Calculated properties

Compound  Symmetry  Functional  Result  experiment
HgCd4S5  R3m, #160  MACE-MPA-0 (machine-learned potential)  elastic constant C44 12.42 GPa; Poisson's ratio (Hill average) 0.370; longitudinal speed of sound in a polycrystal 3.709 km/s; transverse speed of sound in a polycrystal 1.684 km/s; elastic Debye temperature 189.7 K  -
Pd3Pt3Fe2  P4mm, #99  SevenNet-0 (machine-learned potential)  elastic constant C44 95.49 GPa; Poisson's ratio (Hill average) 0.353  -
Y2La  P-6m2, #187  PET-OMat-S (machine-learned potential)  elastic constant C44 15.50 GPa; Poisson's ratio (Hill average) 0.281; longitudinal speed of sound in a polycrystal 3.241 km/s; transverse speed of sound in a polycrystal 1.790 km/s; elastic Debye temperature 182.6 K  -
InBP2  R3m, #160  PET-OMat-S (machine-learned potential)  elastic constant C44 47.00 GPa  -
AlCuCo  I4mm, #107  MACE-MPA-0 (machine-learned potential)  elastic constant C44 112.7 GPa; Poisson's ratio (Hill average) 0.314; longitudinal speed of sound in a polycrystal 5.813 km/s; transverse speed of sound in a polycrystal 3.028 km/s; elastic Debye temperature 442.9 K  -
In2SeS  P-3m1  SevenNet-0+D3(BJ) (machine-learned potential)  elastic constant C44 8.10 GPa  -
ZnNiCaP2  I-4m2, #119  PET-OMat-S (machine-learned potential)  elastic constant C44 33.23 GPa; Poisson's ratio (Hill average) 0.326; longitudinal speed of sound in a polycrystal 4.810 km/s; transverse speed of sound in a polycrystal 2.445 km/s; elastic Debye temperature 324.3 K  -
InAgTe2 chalcopyrite  -  LDA  elastic constant C44 21.04 GPa; Poisson's ratio (Hill average) 0.369; longitudinal speed of sound in a polycrystal 3.427 km/s; transverse speed of sound in a polycrystal 1.561 km/s; elastic Debye temperature 164.8 K  longitudinal speed of sound 3.159 km/s (diamond-like, ceramic, ultrasonic resonance interference), transverse speed of sound 1.516 km/s (diamond-like, ceramic, ultrasonic resonance interference), Debye temperature 156 K (calorimetric, low-temperature heat capacity)
GaIn5P6  P3m1, #156  GFN1-xTB (tight binding)  elastic constant C44 24.27 GPa; Poisson's ratio (Hill average) 0.327; Vickers hardness (empirical estimate) 4.089 GPa  -
ZnCd2MgO4  P3m1, #156  GGA-PBEsol  elastic constant C44 19.47 GPa  -
ZnNi3Fe2  P4/mmm, #123  PET-OMat-S (machine-learned potential)  elastic constant C44 110.9 GPa  -
Nb2Cr2CN  P4mm  PET-OMat-S (machine-learned potential)  elastic constant C44 109.4 GPa; Poisson's ratio (Hill average) 0.274; longitudinal speed of sound in a polycrystal 7.614 km/s; transverse speed of sound in a polycrystal 4.249 km/s; elastic Debye temperature 622.6 K  -